Computed values

According to SevenNet-l3i5+D3(BJ) (machine-learned potential), InGaN2 [P-4m2] (-1% biaxial strain in the (110) plane) has a V/N of 13.4 Å³ per atom. At the AM05 level, 2H-AlN shows a V/N of 10.5 Å³ per atom. In experiments on AlN (P63mc), the volume is 10.43 Å³/atom (diffraction). At the LDA level, β-SiC (-3% uniaxial strain parallel to [001]) shows a V/N of 10.0 Å³ per atom. In experiments on unstrained SiC (F-43m), the volume is 10.35 Å³/atom (diffraction). At the PET-OMat-S (machine-learned potential) level, Al2 B1 P3 [P3m1] ((0001) plane strained biaxially by -1.6%) shows a V/N of 17.4 Å³ per atom. According to GFN1-xTB (tight binding), BN [P63/mmc] has a V/N of 5.6 Å³ per atom. Experimentally, BN (F-43m) has a volume of 5.91 Å³/atom (diffraction). According to PBE, ordered Hg0.5Zn0.5S [P3m1] has a V/N of 23.4 Å³ per atom. At the EAM (force field) level, fcc Ti shows a V/N of 17.9 Å³ per atom. When Ti (P63/mmc) is measured, the volume is 17.66 Å³/atom (diffraction). According to PBE, rock-salt CaS [Fm-3m] has a V/N of 23.4 Å³ per atom. In experiments on CaS (Fm-3m), the volume is 23.03 Å³/atom (diffraction). At the LDA level, Nb [Im-3m] (-1.5% biaxial strain in the (001) plane) shows a V/N of 17.0 Å³ per atom. Experiment gives unstrained Nb (Im-3m) a volume of 18.56 Å³/atom (diffraction). At the PET-OMAD-S (machine-learned potential) level, Au1 Cu2 In1 [P-3m1] shows a V/N of 15.7 Å³ per atom. According to GFN1-xTB (tight binding), BP [Fm-3m] has a V/N of 10.6 Å³ per atom. When BP (F-43m) is measured, the volume is 11.77 Å³/atom (diffraction). According to PBEsol, AgCuSn3 [P3m1] has a V/N of 22.2 Å³ per atom. According to PBEsol, cubic HgTe [F-43m] (at 4 GPa) has a V/N of 32.2 Å³ per atom. In the lab, HgTe (F-43m) at ambient pressure shows a volume of 33.50 Å³/atom (diffraction). At the LDA level, B2 CoAl (at 3 GPa) shows a V/N of 10.7 Å³ per atom. At the PBEsol level, rock-salt LiH shows a V/N of 7.9 Å³ per atom. When it is measured, the volume is 8.16 Å³/atom (diffraction). According to revPBE+D3(BJ), spinel ZnIn2O4 [Fd-3m] has a V/N of 13.1 Å³ per atom.